DFT results

Crystal, Symmetry, System, Functional, Remark, Result, experiment
Ba2Ag3Ga, No. 25, -, DFT-PBEsol, -, calculated band gap 0.00 eV, -
ZnIn3AsTe4, No. 1, -, DFT (r2SCAN), -, crystal density 5.562 g/cm^3; mean NN distance 2.633 Å; lattice parameter along the a axis 6.199 Å; b-axis length 7.570 Å; lattice parameter c 7.597 Å; mean bond length between the Te site and its 3 nearest neighbours 2.787 Å, -
SrP3, No. 12, -, DFT-PBEsol, without LO-TO splitting, maximum zone-center phonon frequency (no LO-TO splitting) 450 cm^-1, -
CaAu4Sb2, R-3m, -, DFT-PBEsol, without LO-TO splitting, maximum zone-center phonon frequency (no LO-TO splitting) 164 cm^-1, -
Ta5W, No. 164, at 16 GPa, rSCAN, -, density of states within about 0.2 eV of the Fermi energy 1.018 states/eV per atom, -
Ba3P2O2Se6, No. 164, -, DFT-PBEsol, -, calculated band gap 0.80 eV, -
ScRhAu2, No. 123, +1.5% uniaxial strain along [110], DFT (r2SCAN), -, wavenumber of the lowest-lying optical phonon at the Brillouin zone centre (negative if imaginary) 93.86 cm^-1, -
Zn2TiSe2S2, No. 42, -, DFT-PBEsol, -, "polycrystalline shear modulus in the Voigt-Reuss-Hill approximation 17.90 GPa; Young's modulus (Voigt–Reuss–Hill average) 46.05 GPa; polycrystalline Poisson's ratio ν (Hill average) 0.286; speed of sound (longitudinal, polycrystalline) 3.770 km s⁻¹; shear sound speed (polycrystalline) 2.063 km s⁻¹", -
SiCl4 (silicon tetrachloride), No. 121, -, mTASK, -, calculated band gap 8.57 eV, -
Cs2AuI, No. 63, -, DFT-PBEsol, -, electron effective mass 0.71 mₑ, -
ordered Mg0.5Hg0.5SnAs1.5P0.5, No. 1, -, PET-OMAD-S+D3(BJ) (machine-learned potential), -, wavenumber of the lowest-lying optical phonon at the Brillouin zone centre (negative if imaginary) 32.93 cm^-1, -
Rb2I2BrCl, Cm, +1.12% shear strain between [001] and [010], DFT (LDA), -, elastic strain energy 0.229 meV/atom; shear stress τ 0.138 GPa, -
CuSi2P3, No. 44, -, DFT (r2SCAN), -, "polycrystalline shear modulus in the Voigt-Reuss-Hill approximation 63.89 GPa; Young's modulus (Voigt–Reuss–Hill average) 159.6 GPa; polycrystalline Poisson's ratio ν (Hill average) 0.249; speed of sound (longitudinal, polycrystalline) 7.602 km s⁻¹; shear sound speed (polycrystalline) 4.396 km s⁻¹; Debye temperature from elastic constants 556.4 K", -
ordered In0.5Al0.5Cl3, No. 5, +1% biaxial strain in the (001) plane, vdW-DF-cx, -, average volume per atom 25.2 Å³ per atom, -
LaInO3 (lanthanum indate), No. 194, -, hybrid DFT (HSE06), -, calculated band gap 3.67 eV, -
Ga2BiAsO8, No. 65, -, DFT (r2SCAN), doubtful: two programs disagree under PBEsol; without LO-TO splitting, maximum zone-center phonon frequency (no LO-TO splitting) 776 cm^-1, -
ordered AlP0.6As0.2Sb0.2, No. 160, -, DFT (r2SCAN), -, lattice parameter along the a axis 3.995 Å; lattice parameter c 49.12 Å; crystal density 3.115 g/cm^3; mean NN distance 2.412 Å, -
CdAs2 (cadmium diarsenide), No. 98, -, DFT-PBEsol, -, heat of formation -0.04 eV atom⁻¹, "formation enthalpy = -17.5 kJ/mol (tetragonal, 298 K)"
NiTaO4, I-4m2, -, PET-OMat-S (machine-learned potential), doubtful: it relaxed to a cell whose proportions differ from the given one's by over 8%, "c44 40.85 GPa; highest zone-center phonon frequency of the computed cell 893.2 cm^-1; polycrystalline Poisson's ratio ν (Hill average) 0.324; speed of sound (longitudinal, polycrystalline) 5.665 km s⁻¹; shear sound speed (polycrystalline) 2.894 km s⁻¹; Debye temperature from elastic constants 417.5 K", -
Al3PAs2, P63mc, -, DFT (r2SCAN), without LO-TO splitting, maximum zone-center phonon frequency (no LO-TO splitting) 458 cm^-1, -
Ba2ZnO3, No. 71, on the lattice of Sr2ZnO3, DFT (LDA), -, calculated band gap 0.27 eV, -
ordered In0.8Al0.2P0.4Sb0.6, No. 160, -, DFT-PBEsol, -, "c44 21.56 GPa; polycrystalline Poisson's ratio ν (Hill average) 0.299; Vickers hardness predicted by an empirical model 3.632 GPa; speed of sound (longitudinal, polycrystalline) 4.048 km s⁻¹; shear sound speed (polycrystalline) 2.169 km s⁻¹; Debye temperature from elastic constants 232.9 K", -
AgAlSiTe4, I-4, -, hybrid DFT (HSE06), -, calculated direct band gap 2.417 eV, -
Y3PdIn2, P-3m1, -, hybrid DFT (HSE06), -, density of states within about 0.2 eV of the Fermi energy 0.498 states/eV per atom, -
SnGe4Si, No. 8, -, DFT (r2SCAN), -, lattice parameter along the a axis 13.55 Å; b-axis length 4.081 Å; lattice parameter c 5.793 Å; crystal density 5.010 g/cm^3; mean NN distance 2.463 Å; mean interatomic distance between germanium and its 4 nearest neighbouring atoms 2.488 Å, -
ZrTi2S2Se4, No. 156, on the lattice of ZrSn2S2Se4, r2SCAN+D3(BJ), -, mean NN distance 2.584 Å; mean bond length between the Ti site and its 6 nearest neighbours 2.581 Å, -
Hf2ZrVN4, No. 47, -, DFT (r2SCAN), -, density of states within about 0.2 eV of the Fermi energy 0.264 states/eV per atom; degree of spin polarisation around EF -8.15 %; highest spin moment of any atom 1.950 Bohr magnetons, -
BaCa2PBi, No. 99, -, PET-MAD-S 1.6 (machine-learned potential), -, K0 27 GPa, -
zincblende mercury sulfide, -, -, Stillinger-Weber (force field), -, average volume per atom 25.1 Å³ per atom, volume = 25.05 Å³/atom (diffraction)
Ca2BiI, No. 166, -, MS0, -, average volume per atom 36.4 Å³ per atom, -
YTa3Al8, No. 160, -, optB88-vdW, -, density of states within about 0.4 eV of the Fermi energy 0.485 states/eV per atom, -
CaPd2AsP3, No. 44, +2.4% biaxial strain in the (001) plane, DFT-PBEsol, without LO-TO splitting, maximum zone-center phonon frequency (no LO-TO splitting) 485 cm^-1, -